{"compound": "SrPt2ZnCd", "space_group": "I-4m2, #119", "method": "PBEsol", "remark": "without LO-TO splitting", "ω_max(Γ) [cm^-1]": 164}
{"compound": "cinnabar mercury telluride", "system": "+1.2% shear strain between [11-20] and [0001]", "method": "r2SCAN", "energy difference ΔE with respect to the unstrained lattice [meV/atom]": 0.221, "shear stress τ [GPa]": 0.179}
{"compound": "MgZnO2", "space_group": "R3m, #160", "system": "-4.5% uniaxial strain along [11-20], other dimensions held", "expt.": "MgZnO2 (alloy, P63mc): band gap = 4.5 eV (film)", "method": "HSE06", "calculated bandgap [eV]": 3.42}
{"compound": "Sc3RuLiAg", "space_group": "I4/mmm, #139", "method": "MS-B86bl", "V/N [Å³ per atom]": 19.2}
{"compound": "LiAgPb2Br6", "space_group": "R3, #146", "method": "HSE06", "calculated min. direct gap [eV]": 4.101}
{"compound": "Sc3InN4", "space_group": "Pm-3m, #221", "system": "-3% uniaxial strain along [111], other dimensions held", "method": "PBEsol", "energy difference ΔE with respect to the unstrained lattice [meV/atom]": 13.55, "uniaxial stress (tension positive) [GPa]": -12.56}
{"compound": "Cd4BiTeSBr", "space_group": "I-4m2", "method": "r2SCAN+SOC", "formation energy [eV per atom]": -0.39}
{"compound": "CaSe2", "space_group": "C2/c", "method": "r2SCAN", "remark": "doubtful", "orientationally averaged electronic relative permittivity εr,∞": 11.80, "polarization-averaged long-wavelength refractive index": 3.436}
{"compound": "In3GaAs2P2", "space_group": "Pmm2", "method": "PBEsol", "V/N [Å³ per atom]": 25.3}
{"compound": "MgSn5", "space_group": "R32", "method": "PBEsol", "V/N [Å³ per atom]": 25.4}
{"compound": "MgCdZnS3", "space_group": "Imm2, #44", "method": "PBEsol", "V/N [Å³ per atom]": 22.1}
{"compound": "Mg3ZnS3Te", "space_group": "R3m", "method": "PET-MAD-S 1.6 (machine-learned potential)", "formation energy [eV per atom]": -1.32}